DFT results

Crystal, Space group, System, Theory, Remark, Volume [Å3/atom], experiment
sinoite (disilicon dinitride oxide), -, ε_biax = -0.8% in the (100) plane, r2SCAN+D3(BJ)-ATM, -, 11.6, unstrained Si2N2O (Cmc21): volume 11.70 Å³/atom (diffraction)
HfS (hafnium monosulfide), I41md, ε_biax = -3% in the (001) plane, r2SCAN, -, 16.5, -
MgNbVO2F8, Cm, under uniaxial strain of +1.2% in the [100] direction, BEEF-vdW, -, 16.0, -
AlInWO6, P312, ε_biax = -2% in the (10-10) plane, PET-OMat-S (machine-learned potential), -, 10.7, -
YZn2, P-62m, -, SevenNet-0 (machine-learned potential), -, 20.3, -
LaAgCuAl3, P-6m2, -, r2SCAN, -, 18.7, -
Cs2CdCl2Br2, I4/mmm, -, PET-OMat-S+D3(BJ) (machine-learned potential), -, 35.8, -
CdPbSe2, P4/mmm, -, SevenNet-0 (machine-learned potential), -, 27.0, -
LaYPt2, Amm2, ε_biax = +1.6% in the (001) plane, r2SCAN+SOC, -, 24.0, -
SrAg2PbS4, I-42m, -, HISS, "doubtful: the cells may differ in a second way, such as a distortion that only some of them made, so their differences needn't come from the stated change", 23.5, -
YSi2, P6/mmm, -, LDA, -, 18.0, volume 17.53 Å³/atom (diffraction)
Zr2PdPtCu2In2, P-4m2, -, r2SCAN, -, 17.2, -
CuAl7, P-1, -, r2SCAN, -, 15.3, -
ordered Ga0.25Al0.75P0.5Sb0.5, P-4m2, under uniaxial strain of -1% in the [001] direction, MS-B86bl, -, 24.8, -
MgPbTi2O6, Pmm2, -, PBEsol, -, 12.7, -
KRh2P2, I4/mmm, -, r2SCAN, -, 20.0, volume 19.59 Å³/atom (diffraction)